DFT results

MnNiGa$_2$ [P4/mmm, no. 123] by DFT-PBEsol -> V/N 12.3 Å^3/atom
TaNbSe [P4mm, no. 99] by rVV10 -> c$_{33}$ 73.20 GPa, c$_{44}$ 20.99 GPa, polycrystalline Poisson's ratio ν (Hill average) 0.272, longitudinal sound velocity v$_l$ (polycrystalline) 3.691 km/s, polycrystalline transverse sound velocity 2.067 km/s, θ$_D$ from the mean sound velocity 253.3 K
barium nickelate [P6$_3$mc, no. 186] by PBEsol+DMFT -> maximum long-time d-shell magnetic moment in the paramagnetic phase 0.000 μ_B, largest instantaneous d-shell moment m$_{inst}$ 1.181 μ_B
HfRhP [Pnma, no. 62], ε$_{biax}$ = -1.5% in the (001) plane by DFT-r2SCAN -> V/N 14.7 Å^3/atom
TaSn$_3$S$_2$Se$_6$ [P3m1, no. 156], under an applied pressure of 3 GPa by r2SCAN+D3(BJ) -> length of lattice vector a 3.665 Å, cell length c 23.41 Å, calculated density 6.555 g cm⁻³, avg. NN distance r$_{NN}$ 2.617 Å, shortest Sn–neighbor distance in the first coordination shell 2.569 Å, longest Sn bond length in the first coordination shell 2.662 Å
Au4Ag5 [I4/mmm] by OFR2 -> density of electronic states g(E) within roughly 0.2 eV on either side of the Fermi level 0.269 states/eV per atom
CaRhF6 [R-3m] by DFT-HSE06 -> highest spin moment of any atom 0.742 μ_B
Ag$_2$YGaGeO$_6$ [C2, no. 5] by DFT-PBEsol -> V/N 14.0 Å^3/atom
Sc$_5$RhZn$_4$ [P4/mmm, no. 123] by DFT-HSE06 -> density of electronic states g(E) within roughly 0.2 eV on either side of the Fermi level 0.454 states/eV per atom
2H-tungsten ditelluride, -1.5% [11$\bar{2}$0] uniaxial strain by HLE17 -> calculated band gap 0.95 eV [expt.: WTe2 (1T', 6-layer polytype): band gap = 0.06 eV (quantum spin Hall monolayer on bilayer graphene/6H-SiC, ARPES)]
Hf4ZrN4 [I4/m], -1.5% biaxial strain in the (001) plane by DFT-PBEsol -> strain energy E$_s$ 8.155 meV/atom, average in-plane stress (tensile positive) -6.826 GPa
BeSiP$_2$ [Amm2, no. 38] by DFT-r2SCAN -> m$_e$* 0.29 m_0
γ-indium monoselenide, +1% [1$\bar{1}$00] uniaxial strain by rev-vdW-DF2 (remark: doubtful: the gap is so narrow that the bands may be crossed or inverted) -> calculated band gap 0.10 eV [expt.: unstrained InSe (R3m): band gap = 1.35 eV (at an unstated temperature, from exciton peaks in transmission)]
Sr$_3$Bi$_2$S$_6$ [R$\bar{3}$m, no. 166] by HSE06+D3 -> calculated band gap 1.97 eV
Hf$_2$Co$_3$Si$_4$ [P$\bar{3}$m1, no. 164] by DFT-PBEsol -> reflectivity R(λ = 589 nm) 47.39 %, RI at 589 nm 3.330, 589 nm extinction coefficient 2.563, RI at 193 nm 1.589, 193 nm extinction coefficient 2.867
ordered Sr$_{0.5}$Ca$_{0.5}$SO$_4$ [R$\bar{3}$, no. 148] by DFT-HSE06 -> calculated minimum vertical band gap 8.134 eV, hole conductivity effective mass (directional harmonic mean) 2.815 m_0
Ca$_2$GaO$_3$Br [P4/nmm, no. 129], under an applied pressure of 9 GPa by DFT-r2SCAN -> m$_e$* 0.60 m_0
ordered GaTe$_{0.125}$Se$_{0.5}$S$_{0.375}$ [P3m1, no. 156], under an applied pressure of 2 GPa by DFT (LDA) -> calculated minimum vertical band gap 0.190 eV
cubic scandium fluoride by DFT-PBEsol -> static dielectric constant ε$_0$ 8.1
YTa$_3$O$_9$ [Pnma, no. 62] by HSE12 -> calculated minimum vertical band gap 4.692 eV
iron(III) bromide [R$\bar{3}$, no. 148] by r2SCAN+rVV10 (remark: not the ground state) -> highest spin moment of any atom 3.974 μ_B [expt.: ordered moment = 4.9 μB (single crystal, for Fe, 4.8 K, single-crystal neutron diffraction)]
thoreaulite (Ta$_2$SnO$_6$), ε$_{biax}$ = -4.5% in the (010) plane by DFT-PBEsol (remark: doubtful) -> m$_e$* 1.45 m_0
Sc$_4$CoCu$_2$Ga [R$\bar{3}$m, no. 166] by r2SCAN+rVV10 -> density of electronic states g(E) within roughly 0.2 eV on either side of the Fermi level 0.583 states/eV per atom
NbCrW [P$\bar{4}$m2, no. 115] by PET-OMat-S (machine-learned potential) -> V/N 15.9 Å^3/atom
Mg$_3$RuPd$_2$Pb$_3$ [P$\bar{6}$2m, no. 189], in the Mg$_3$RuPd$_2$Sn$_3$ lattice by HSE12s -> calculated band gap 0.00 eV
Rh2Co [C2/m] by MACE-MPA-0 (machine-learned potential) -> V/N 13.2 Å^3/atom
Mg$_3$GeS$_2$Se$_2$ [Cmmm, no. 65] by PET-OMat-S (machine-learned potential) -> K$_0$ 65 GPa
ordered Sc$_2$Sn$_{0.5}$Ge$_{0.5}$Se [P2/m, no. 10] by LAK -> enthalpy of formation -1.13 eV/atom
silane [I$\bar{4}$3m, no. 217], ε$_{biax}$ = -1.6% in the (111) plane by HSE06+D3 -> calculated density 0.780 g cm⁻³, avg. NN distance r$_{NN}$ 1.480 Å, shortest H–neighbor distance in the first coordination shell 1.480 Å, longest H bond length in the first coordination shell 1.480 Å
Ni3Ga [I4/mmm], +0.75% uniaxial strain along [110] by DFT-r2SCAN -> V/N 11.1 Å^3/atom
Ta$_6$NbMo$_5$ [Immm, no. 71] by MACE-MPA-0 (machine-learned potential) -> enthalpy of formation -0.15 eV/atom
La$_4$AgZn$_2$Al [C2, no. 5] by DFT-HSE06 (remark: doubtful: it includes the strain energy of another functional's geometry) -> energy relative to the R$\bar{3}$m ordering -1.992 meV/atom